Calculated properties

Task: estimate the MACE-MPA-0 (machine-learned potential) result for Al2TaC3 in P-3m1 (-1% biaxial strain in the (10-10) plane).
Answer: lowest ω_opt(Γ) (< 0 if imaginary) 80.31 cm-1

Task: estimate the DFT-PBEsol result for rhombohedral RbNa2P in #166.
Answer: Voigt–Reuss–Hill shear modulus 10.75 GPa, modulus of elasticity (Hill average) 25.68 GPa, elastic tensor component C11 55.03 GPa, elastic tensor component C12 13.64 GPa and elastic tensor component C13 3.20 GPa

Q: What does DFT-r2SCAN give for rhombohedral RbBaSrO6I in #146?
A: The V/N is 18.4 Å^3/atom.

Task: estimate the WC result for AgCuS in Cmcm (remark: doubtful: it relaxed to a cell whose proportions differ from the given one's by over 8%).
Answer: computed smallest direct gap 0.856 eV
In the lab, AgCuS (room-temperature orthorhombic (beta), Cmc21) shows a band gap of 0.9 eV (optical diffuse reflectance).

Q: What does DFT-r2SCAN give for HfTiSn2 in P4/mmm (remark: doubtful)?
A: The intraband plasma energy for polarisation parallel to the c axis is 4.153 eV.

Q: What does DFT-r2SCAN give for Hf2SiGe3N8 in C2/m (remark: doubtful)?
A: The ΔH_f is -0.63 eV atom⁻¹.

Q: What does DFT-PBEsol give for cubic KNa2P in #225 (remark: doubtful)?
A: The low-frequency dielectric constant is 18.0.

Q: What does DFT-PBEsol give for Sc3Mn2Zn in P4/mmm?
A: The V/N is 16.6 Å^3/atom.

Task: estimate the DFT-PBEsol result for trigonal MgZn5Se6 in #156.
Answer: ΔH_f -0.75 eV atom⁻¹

Q: What does r2SCAN+rVV10 give for rhombohedral CdZn2In2O6 in #160 (under 10 GPa)?
A: The V/N is 12.5 Å^3/atom.

Q: What does HSE06+BSE give for tetragonal MgY2SiO6 in #87 (in the MgLa2SiO6 lattice)?
A: The refractive index at 589 nm including excitonic effects is 2.094.

Task: estimate the vdW-DF2 result for orthorhombic Sr2AuZn in #38 (remark: doubtful: it relaxed to a cell whose proportions differ from the given one's by over 8%).
Answer: electronic DOS in a window of about ±0.2 eV centered on the Fermi energy 0.629 states/eV per atom and average electron speed at the Fermi level 4.256 10⁵ m/s

Q: What does DFT-PBEsol give for trigonal KPtO6I in #149 ((11-20) biaxial strain, ε_∥ = +1.5%, ε_⊥ = 0)?
A: The E(ε) − E(0) is 2.759 meV/atom and the mean in-plane normal stress in the tension-positive convention is 1.837 GPa.

Task: estimate the BLYP result for Co2FeGa in P4/mmm.
Answer: electronic DOS in a window of about ±0.2 eV centered on the Fermi energy 0.462 states/eV per atom, average electron speed at the Fermi level 3.535 10⁵ m/s, spin polarization P close to the Fermi level 4.93 % and maximum spin magnetic moment on a single atom 2.772 Bohr magnetons

Task: estimate the r2SCAN+SOC result for orthorhombic Na4Br2IClF4 in #38.
Answer: ΔH_f -1.94 eV atom⁻¹

Task: estimate the r2SCAN+rVV10 result for rhombohedral Ti3W3Au2 in #155.
Answer: ΔH_f -0.07 eV atom⁻¹